Simulation summary

| Compound | Symmetry | System | measured | Method | Remark | Result |
|---|---|---|---|---|---|---|
| Mn2Fe2IrPtAl2 | P-4m2 | Mössbauer hyperfine parameters of 193Ir | - | r2SCAN meta-GGA | - | Mössbauer quadrupole splitting of iridium 1.64 mm/s; zz component of the Ir electric-field-gradient tensor in its principal axis system 9.35 ×10²¹ V/m²; quadrupole asymmetry parameter for iridium 0.93 |
| InTeSe | P21/c | - | - | r2SCAN+rVV10 shifted to the HSE06 gap | - | absorption coefficient at 589 nm from direct transitions 52 per μm |
| Sr2ScTaS6 | P2_1/c | p-type conduction | - | HSE06 + SOC | - | peak τ-scaled power factor σS²/τ at 300 K under the constraint abs(S) ≥ 100 μV K⁻¹ 4.8 ×10¹⁰ W/(m K² s) |
| CaVP4O12 | C2/c | at T = 300 K | - | r2SCAN+U | - | median mean free path of heat-carrying phonons 13 nm; median group velocity of heat-carrying phonons 2.4 km/s; τ_median of heat-conducting phonons 4.8 ps |
| AgHg2PdF8 | P2/m | - | - | r2SCAN meta-GGA | - | zz component of the Hg electric-field-gradient tensor in its principal axis system 17.9 ×10²¹ V/m²; quadrupole asymmetry parameter for mercury 0.73; size of the Hg NMR quadrupolar coupling CQ 168 MHz; highest pure quadrupole resonance frequency of mercury 91.0 MHz |
| La6Al2C | Fm-3m | - | - | r2SCAN meta-GGA | - | zz component of the La electric-field-gradient tensor in its principal axis system -0.66 ×10²¹ V/m²; quadrupole asymmetry parameter for lanthanum 0.07; size of the La NMR quadrupolar coupling CQ 3.30 MHz; highest pure quadrupole resonance frequency of lanthanum 0.706 MHz; zz component of the C electric-field-gradient tensor in its principal axis system -0.02 ×10²¹ V/m² |
| CaAl2SiN4 | Pmn2_1 | - | - | r2SCAN meta-GGA | signs depend on the cell's orientation | SHG coefficient d33 -0.71 pm/V; SHG coefficient d32 0.53 pm/V |
| orthorhombic GeS2 | - | - | - | r2SCAN+rVV10 and r2SCAN | - | polaronic electron mass 2.3 m_0; m* (hole polaron) 12 m_0 |
| Cu2AuF8 | P-1 | - | - | r2SCAN+U+rVV10 | - | net magnetization 0.27 μB/atom |
| Ti0.8Al0.2O1.9/3C-SiC | - | - | - | r2SCAN meta-GGA | a learned potential made the glass; this method failed its lab check | mass density of the insulator 3.165 g/cm^3; optical permittivity of the dielectric 4.156 |
| MgPd6Pt2 | P4_2/mnm | - | - | r2SCAN meta-GGA | - | zz component of the Pt electric-field-gradient tensor in its principal axis system -3.41 ×10²¹ V/m²; quadrupole asymmetry parameter for platinum 0.52 |
| BaSr4Ca2 | C2/m | - | - | r2SCAN meta-GGA | - | electronic DOS g(EF) 0.48 per eV per atom; Sommerfeld parameter γ from the bare DOS at EF 7.84 mJ/(mol K²) |
| orthorhombic Ni2Ge(100) deposited on SiO2(110) [I-42d] | - | - | - | r2SCAN+rVV10 | this method failed a lab check: work of separation | work of separation 0.30 J/m2 |
| AuZnIn2 | Amm2 | 197Au Mössbauer spectrum | - | r2SCAN meta-GGA | - | Mössbauer quadrupole splitting of gold 1.46 mm/s; zz component of the Au electric-field-gradient tensor in its principal axis system 13.7 ×10²¹ V/m²; quadrupole asymmetry parameter for gold 0.25 |
| Sr2VN3 | C2/c | W substituting for vanadium (W_{V}), at the defect's most favorable μ limit | - | r2SCAN with HSE06 band edges | further charges may be stable | formation energy with the Fermi level at midgap -0.63 eV |
| IrAl3 | Cmcm | - | - | r2SCAN meta-GGA | - | zz component of the Ir electric-field-gradient tensor in its principal axis system 16.3 ×10²¹ V/m²; quadrupole asymmetry parameter for iridium 0.97; size of the Ir NMR quadrupolar coupling CQ 321 MHz; highest pure quadrupole resonance frequency of iridium 184 MHz |
| TiMnCo2Ir2Ga2 | P-4m2 | - | - | r2SCAN + SOC | - | mL(Mn) with spins along the c direction 0.047 μ_B; mL(Co) with spins along the c direction 0.014 μ_B; mL(Ir) with spins along the c direction -0.021 μ_B; orbital moment μL of Ti for spins parallel to the a axis -0.010 μ_B; orbital moment μL of Mn for spins parallel to the a axis 0.050 μ_B |
| Sr11In3Al4 | Fm-3m | - | - | r2SCAN meta-GGA | - | zz component of the In electric-field-gradient tensor in its principal axis system 4.87 ×10²¹ V/m²; size of the In NMR quadrupolar coupling CQ 90.9 MHz; highest pure quadrupole resonance frequency of indium 15.1 MHz |
| wadsleyite (Mg2SiO4) | Imma | interstitial Mg, in the growth that favours it most | - | r2SCAN with HSE06 band edges | further charges may be stable | ΔEf(q = +2) with the Fermi energy at the VBM -3.80 eV; ΔEf(q = +1) with the Fermi energy at the VBM 1.72 eV; ΔEf(q = 0) with the Fermi energy at the VBM 6.79 eV |
| BaAuZn2Al | Imm2 | Mössbauer hyperfine parameters of 197Au | - | r2SCAN meta-GGA | - | Mössbauer quadrupole splitting of gold 1.58 mm/s; zz component of the Au electric-field-gradient tensor in its principal axis system 14.7 ×10²¹ V/m²; quadrupole asymmetry parameter for gold 0.30 |
| Cu3VSe4 | P-43m | Se interstitial (Se_{i}) | - | HSE06 hybrid DFT | - | (−1/0) defect level above the top of the valence band 0.79 eV |
| Y2Au6Al3 | R-3c | Mössbauer hyperfine parameters of 197Au | - | r2SCAN meta-GGA | - | Mössbauer quadrupole splitting of gold 1.14 mm/s; zz component of the Au electric-field-gradient tensor in its principal axis system 9.87 ×10²¹ V/m²; quadrupole asymmetry parameter for gold 0.73 |
| roquesite (CuInS2) | - | - | band gap 1.53 eV (chalcopyrite), band gap 1.5 eV (optical absorption and thermoreflectance) | GW (G0W0 from r2SCAN) | - | calculated minimum direct band gap 0.99 eV; bandgap calculated with spin–orbit coupling (SOC) 0.96 eV; calculated smallest same-k valence-to-conduction gap with SOC 0.96 eV |
| PrCoGe | P4/nmm | - | - | r2SCAN meta-GGA | - | electronic DOS g(EF) 0.32 per eV per atom; Sommerfeld parameter γ from the bare DOS at EF 2.22 mJ/(mol K²) |
| HfRhAu2 | Cmcm | - | - | r2SCAN meta-GGA | - | zz component of the Au electric-field-gradient tensor in its principal axis system 14.7 ×10²¹ V/m²; quadrupole asymmetry parameter for gold 0.15; size of the Au NMR quadrupolar coupling CQ 194 MHz; highest pure quadrupole resonance frequency of gold 97.5 MHz |
| amorphous As8Se56Te36 | - | - | - | r2SCAN with HSE06's shift | - | calculated Tauc gap 1.087 eV; n at 1550 nm 3.253 |
| AgFe(SeO4)2 | C2/m | at T = 300 K | - | r2SCAN+U | - | frequency at which the normalised accumulated lattice thermal conductivity reaches 50% 80 1/cm |
| TaNi14In | P4/mmm | - | - | r2SCAN + SOC | - | anisotropy constant K 0.34 MJ/m³; magnetocrystalline anisotropy energy 0.096 meV per magnetic atom; magnetocrystalline anisotropy field μ₀H_A 2.0 T; κ (magnetic hardness) 1.52; theoretical limit of the magnetic energy product (BH)_max 37 kJ/m³ |
| Ba7Ag4Au | Cm | - | - | r2SCAN meta-GGA | - | zz component of the Au electric-field-gradient tensor in its principal axis system -5.17 ×10²¹ V/m²; quadrupole asymmetry parameter for gold 0.59; size of the Au NMR quadrupolar coupling CQ 68.4 MHz; highest pure quadrupole resonance frequency of gold 36.1 MHz |
| Zr3Au2Al4 | C2/m | - | - | r2SCAN meta-GGA | - | zz component of the Au electric-field-gradient tensor in its principal axis system 12.6 ×10²¹ V/m²; quadrupole asymmetry parameter for gold 0.06; size of the Au NMR quadrupolar coupling CQ 166 MHz; highest pure quadrupole resonance frequency of gold 83.1 MHz |
| C6H6CoN8O4 | C2/c | - | - | r2SCAN+rVV10 | - | electron occupation of the 3d subshell per cobalt atom 7.2; occupied Co 3d band centre relative to the VBM -1.83 eV; electron occupation of the 2p subshell per carbon atom 2.2; occupied C 2p band centre relative to the VBM -6.91 eV; electron occupation of the 2p subshell per oxygen atom 4.7; occupied O 2p band centre relative to the VBM -4.60 eV |
| BaRuV2O8 | C2/m | - | - | r2SCAN meta-GGA | - | m(Ru) 1.12 μ_B |